## orthorhombic ordered Mg0.8Zn0.2O (Immm), constrained to the Mg4CdO5 lattice
PBE results
CBM effective mass: 0.28 mₑ

## orthorhombic CuVOSe (Pmm2)
PBEsol results
volume per atom: 14 Å³ per atom

## tetragonal PtF2 (platinum difluoride) (P4_2/mnm)
PBE results
remark: doubtful: the cells may be in different spin or electronic states, so their differences needn't come from the stated change
DOS near EF (about ±0.2 eV): 0.705 states/eV per atom

## cubic SnSiO3 (Pm-3m)
revPBE results
bulk modulus: 202 GPa

## orthorhombic Na2SiO3 (sodium metasilicate) (Cmc2_1), (010) biaxial strain, ε∥ = +2.4%, ε⊥ = 0
PBEsol+D3 results
E_strain: 6.637 meV per atom
average in-plane stress (σxx + σyy)/2 (tensile > 0): 3.307 GPa

## rhombohedral YAlO3 (yttrium orthoaluminate) (R32), under 4 GPa
MACE-MPA-0 (machine-learned potential) results
volume per atom: 11 Å³ per atom
measured: YAlO3 (P63/mmc) at ambient pressure: volume 12.34 Å³/atom (diffraction)

## rhombohedral NiFe (R-3m)
LDA results
volume per atom: 10 Å³ per atom
measured: NiFe (P4/mmm): volume 11.49 Å³/atom (diffraction)

## hexagonal NiTe2 (nickel ditelluride) (P6_3/mmc)
LDA results
volume per atom: 23 Å³ per atom
measured: NiTe2 (P-3m1): volume 22.94 Å³/atom (diffraction)

## tetragonal Ba3In2O6 (I4/mmm), under uniaxial strain of -1.2% in the [001] direction
MACE-MPA-0 (machine-learned potential) results
volume per atom: 18 Å³ per atom
measured: unstrained Ba3In2O6 (I4/mmm): volume 17.33 Å³/atom (diffraction)

## tetragonal Ba3Ge2 (P4_32_12), constrained to the Ba3Sn2 lattice
PBEsol results
remark: doubtful: the gap is so narrow that the bands may be inverted
CBM effective mass: 0.48 mₑ

## orthorhombic Ca2AgSn (Amm2), under uniaxial strain of -1.6% in the [001] direction
PBEsol results
maximum first-shell Sn–neighbour separation r_max: 3.218 Å
mean transverse strain ε_trans: 0.821 %

## GeYGa3Te7 (P3m1)
rev-vdW-DF2 results
remark: doubtful: it includes the strain energy of another functional's geometry
formation energy: -0.4 eV atom⁻¹

## Ba2TiRuO6 (P4/mmm)
r²SCAN results
N(EF): 0.133 states/eV per atom

## tetragonal Ti2Ni2In (P4_2/mnm)
PBE results
maximum spin magnetic moment on a single atom: 0.000 μB

## rhombohedral CoCu (R-3m)
LDA results
DOS near EF (about ±0.4 eV): 1.057 states/eV per atom
spin polarisation of the electronic states near the Fermi level: -61.20 %
maximum spin magnetic moment on a single atom: 1.428 μB

## rhombohedral TiHfCN (R3m), ε = +1% along [11-20], all other strain components zero
rSCAN results
theoretical band gap: 0.0 eV

## tetragonal ordered In0.75Ga0.25Te (I422), under biaxial strain of -1.5% in the (110) plane
LDA results
E_strain: 3.250 meV per atom
average in-plane stress (σxx + σyy)/2 (tensile > 0): -1.259 GPa

## rhombohedral Ta4OsFe2Ir (R-3m)
PET-OMat-S (machine-learned potential) results
volume per atom: 16 Å³ per atom

## cubic AuHg3 (Pm-3n)
PBE results
remark: doubtful
DOS near EF (about ±0.2 eV): 0.342 states/eV per atom

## trigonal Cd4Zn4S3Te5 (P3m1)
Stillinger-Weber (force field) results
Hill-averaged shear modulus GH: 24.49 GPa
E_VRH: 64.66 GPa
second-order elastic constant C11: 91.82 GPa
second-order elastic constant C12: 44.47 GPa
second-order elastic constant C13: 41.13 GPa
second-order elastic constant C33: 102.2 GPa

## zinc blende ZnS (F-43m), under uniaxial strain of -0.5% in the [110] direction
PBE+D3(BJ) results
E_strain: 0.150 meV per atom
applied uniaxial stress (σ > 0 for tension): -0.449 GPa

## tetragonal Na3NbO8 (I-42m), under biaxial strain of -2% in the (001) plane
PW91 results
theoretical minimum direct band gap: 2.779 eV

## Cu2PbO2 (C2/c), -1.5% biaxial strain in the (001) plane
revPBE+D3(BJ) results
remark: doubtful
directionally averaged hole effective mass (harmonic mean): 1.687 mₑ

## hexagonal close-packed nickel, NM calculation
PBE results
energy with respect to the ferromagnetically initialized state: 58.27 meV per Ni atom